According to HSE06 hybrid DFT, In4GaAl3P8 (I-4m2) has a computed band gap of 2.15 eV.

According to optB86b-vdW, rhombohedral InGaAl2P4 (#160) has a computed band gap of 1.18 eV.

At the DFT (PBEsol) level, tetragonal Hf2N2O (#139) (remark: without LO-TO splitting) shows a highest zone-center phonon of 811 cm⁻¹.

According to DFT (PBEsol), orthorhombic Sn2GeSi7 (#44) has a lowest optical phonon at the zone centre (negative if imaginary) of 52.58 cm⁻¹, a mean lattice thermal conductivity at 300 K of 27.27 W/(m K) and a mean lattice thermal conductivity at 300 K with a single isotope of each element of 29.46 W/(m K).

When LiZnAs (F-43m) at ambient pressure is measured, the band gap is 1.51 eV (300 K, optical absorption edge). At the HSE06 hybrid DFT level, half-Heusler LiZnAs (#216) (P = 3 GPa) shows a computed smallest direct gap of 1.875 eV.

At the r²SCAN+D3(BJ) level, Ga2TeSe (P-6m2) (+2.4% uniaxial strain along [11-20]) shows a volume of 27.7 Å³ per atom.

In experiments on unstrained SrTiO3 (Pm-3m), the volume is 11.91 Å³/atom (diffraction). According to DFT (PBEsol), monoclinic SrTiO3 (#11) (-3% [001] uniaxial strain) has a volume of 15.9 Å³ per atom.

At the r2SCAN meta-GGA level, Ta3NbRh4In2 (Amm2) (+1.6% biaxial strain in the (010) plane, other dimensions held) shows a lowest optical phonon at the zone centre (negative if imaginary) of 56.54 cm⁻¹.

At the DFT (PBEsol) level, GdTi2Mn3 (P4/mmm) (remark: not the ground state) shows a volume of 14.8 Å³ per atom.

According to PET-OMAD-S (machine-learned potential), cubic Mg2GeSe4 (#227) (P = 1.5 GPa) has a lowest optical phonon at the zone centre (negative if imaginary) of 49.94 cm⁻¹.

At the LAK level, cubic Cs2VMnF6 (#225) (constrained to the Rb2VMnF6 lattice) shows a magnetic moment of 0.20 μB per atom.

According to PET-MAD-S 1.6 (machine-learned potential), Ni3Sn (I4/mmm) has a lowest optical phonon at the zone centre (negative if imaginary) of 151.2 cm⁻¹.

According to rVV10, monoclinic Al2Se2S (#8) (remark: doubtful) has a hole mass (harmonic mean over directions) of 0.789 m_e.

When Cu2Al (γ) is measured, the formation enthalpy is -68.9 kJ/mol. According to DFT (PBEsol), trigonal Cu2Al (#164) has a formation energy of -0.21 eV per atom.

At the PET-OMAD-S (machine-learned potential) level, rhombohedral In8P7As (#160) shows a volume of 25.8 Å³ per atom.

At the DFT (PBEsol) level, ScAgSe2 (R3m) (+3% uniaxial strain along [0001]) shows an energy relative to the unstrained cell of 6.137 meV/atom and a uniaxial stress, positive in tension of 2.903 GPa.

At the PET-OMat-S (machine-learned potential) level, trigonal SrGdZn2Ga2 (#164) shows a formation energy of -0.50 eV per atom.

According to PET-OMAD-S (machine-learned potential), rhombohedral InGa4Sb3As2 (#160) has a volume of 27.3 Å³ per atom.

According to HISS+SOC, orthorhombic La2Ni3PdAs4 (#21) has a computed band gap of 0.00 eV.

At the rev-vdW-DF2+U level, orthorhombic Ca2FeO3 (#71) (remark: not the ground state) shows a hole mass (harmonic mean over directions) of 2.962 m_e and a largest spin moment on one atom of 3.718 μB.

At the vdW-DF level, rhombohedral Co3IrSb4TeSe3 (#146) (remark: doubtful: it includes the strain energy of another functional's geometry) shows an energy of mixing from Ir4Sb4TeSe3 and Co4Sb4TeSe3 in the R3 structure of -0.873 meV/atom.

At the HSE06 hybrid DFT level, orthorhombic Re5Ga (#65) shows a density of states within about 0.2 eV of the Fermi level of 0.655 states/eV per atom.

According to DFT (PBEsol), rhombohedral In2Al3As2Sb3 (#160) (under biaxial strain of -4.5% in the (0001) plane, other dimensions fixed) has a lowest optical phonon at the zone centre (negative if imaginary) of 28.54 cm⁻¹.

At the PBEsol+SOC level, rhombohedral MgCdSe2 (#160) shows a computed band gap of 1.07 eV.

According to PET-MAD-S 1.6+D3(BJ) (machine-learned potential), monoclinic Au2Al2Se3S (#6) has a volume of 24.5 Å³ per atom.

According to r2SCAN meta-GGA, Al2Ru (Pmmm) has a volume of 13.9 Å³ per atom.

According to EAM (force field), tetragonal Cu2NiCo (#123) has a lowest optical phonon at the zone centre (negative if imaginary) of 186.1 cm⁻¹.

According to PET-OMAD-S (machine-learned potential), tetragonal MgHgTe2 (#122) has a shear modulus (Hill average) of 8.20 GPa, a Young's modulus (Hill average) of 22.92 GPa, an elastic constant C11 of 42.57 GPa, an elastic constant C12 of 34.69 GPa, an elastic constant C13 of 34.01 GPa and an elastic constant C33 of 42.99 GPa.

According to HSE06 hybrid DFT, orthorhombic W2IrRh (#25) has a formation energy of -0.27 eV per atom.

According to PBEsol+DMFT, tetragonal TiCo4Ge3 (#139) has a largest lasting moment of a d shell in the paramagnet of 0.363 μB, a largest instantaneous moment of a d shell of 1.579 μB and a mass enhancement of the quasiparticles of 1.621.

According to HSE06 hybrid DFT, K2BaCd2O4 (C2/m) (remark: without LO-TO splitting) has a highest zone-center phonon of 488 cm⁻¹.

At the SevenNet-l3i5 (machine-learned potential) level, trigonal HfZr2C3 (#156) ((0001)-plane biaxial strain: +1.6%) (remark: without LO-TO splitting) shows a highest zone-center phonon of 568 cm⁻¹.